La2SbO2 (I4/mmm): theory against experiment

Lattice constant a. Calculations give 4.05 Å with r2SCAN and 4.005 Å with PBEsol. Measurements give 4.067 Å (anti-ThCr2Si2 type tetragonal, powder).

Lattice constant c. Calculations give 14.03 Å with r2SCAN and 13.86 Å with PBEsol. Measurements give 13.705 Å (anti-ThCr2Si2 type tetragonal, powder).